When Pd3S4 (space group R-3m, no. 166) is calculated with r2SCAN+rVV10, the cell volume per atom is 17.3 Å³ per atom. We ran r2SCAN+rVV10 on NiAsS3 (space group C2/m, no. 12) and found that its cell volume per atom is 19.3 Å³ per atom. We ran r2SCAN on AlRu2O6 (space group P42/mnm, no. 136) and found that its cell volume per atom is 10.0 Å³ per atom. When Ca23Hf4GeO32 (space group Cm) is calculated with r2SCAN, the cell volume per atom is 14.5 Å³ per atom. We ran r2SCAN+rVV10 on CeZnSbO (space group P4/nmm, no. 129) and found that its cell volume per atom is 20.6 Å³ per atom. When BaLa23Al72 (space group P-6m2) (no spin) is calculated with r2SCAN, the cell volume per atom is 22.6 Å³ per atom. We ran r2SCAN+rVV10 on Eu7GdEr8Te16 (space group R-3m, no. 166) and found that its cell volume per atom is 30.2 Å³ per atom. When barium metavanadate (space group Pnma, no. 62) is calculated with r2SCAN, the cell volume per atom is 13.7 Å³ per atom. When NiPtO2 (space group R-3m, no. 166) is calculated with r2SCAN+U, the cell volume per atom is 10.8 Å³ per atom. We ran r2SCAN on Gd2Os3B5 (space group C2) and found that its cell volume per atom is 13.9 Å³ per atom. When ordered Zr0.8Ti0.2C (space group R-3m, no. 166) is calculated with r2SCAN, the cell volume per atom is 12.5 Å³ per atom. When Y3AgN (space group Pm-3m, no. 221) is calculated with r2SCAN, the cell volume per atom is 22.0 Å³ per atom. When FeSi-type PdAl is calculated with r2SCAN, the cell volume per atom is 14.4 Å³ per atom. When MnCo (space group Pm-3m, no. 221) is calculated with r2SCAN, the cell volume per atom is 11.5 Å³ per atom. When Ni3Cu (space group I4/mmm, no. 139) is calculated with r2SCAN, the cell volume per atom is 10.7 Å³ per atom. When Mg8ZnIr7F48 (space group R-3) is calculated with r2SCAN, the cell volume per atom is 12.4 Å³ per atom. We ran HSE06 on AgZn2O(BO3) (space group P21/c) and found that its cell volume per atom is 14.1 Å³ per atom. We ran r2SCAN on Tb2RuGe2 (space group C2/m, no. 12) and found that its cell volume per atom is 20.7 Å³ per atom. In the lab, it shows a volume of 20.61 Å³/atom (diffraction). When RhGeTe4 (space group P2/m, no. 10) is calculated with r2SCAN+rVV10, the cell volume per atom is 25.2 Å³ per atom. When Zr3ZnO (space group Cmcm, no. 63) is calculated with r2SCAN, the cell volume per atom is 16.9 Å³ per atom. When Sc2NiSi (space group Fm-3m) is calculated with r2SCAN+rVV10, the cell volume per atom is 16.5 Å³ per atom. We ran r2SCAN on Zn2Mn3O8 (space group P63mc) and found that its cell volume per atom is 10.1 Å³ per atom. When Zn2Mn2Nb2O9 (space group P-3c1, no. 165) is calculated with HSE06, the cell volume per atom is 11.4 Å³ per atom. In experiments on Zn2Mn2Nb2O9 (P3c1), the volume is 11.46 Å³/atom (diffraction). We ran r2SCAN+rVV10 on Si3AsTe6 (space group P21/m, no. 11) and found that its cell volume per atom is 28.0 Å³ per atom. We ran r2SCAN on Pu2Cu7 (space group R-3m) and found that its cell volume per atom is 15.4 Å³ per atom. When Li2Rh2C (space group P4/mmm, no. 123) is calculated with r2SCAN, the cell volume per atom is 12.7 Å³ per atom. When MgNi12Al3 (space group P4/mmm, no. 123) is calculated with r2SCAN, the cell volume per atom is 11.2 Å³ per atom. We ran r2SCAN on CaPdAs (space group Pnma, no. 62) and found that its cell volume per atom is 19.7 Å³ per atom. We ran r2SCAN+rVV10 on ordered GeSe0.75S0.25 (space group P-1, no. 2) and found that its cell volume per atom is 23.0 Å³ per atom. When AgZnGaTe3 (space group I-42d, no. 122) is calculated with HSE06, the cell volume per atom is 30.2 Å³ per atom. We ran r2SCAN on CaNb31N32 (space group Pm-3m, no. 221) and found that its cell volume per atom is 10.8 Å³ per atom. We ran r2SCAN on FePd8 (space group I4/mmm, no. 139) and found that its cell volume per atom is 14.7 Å³ per atom.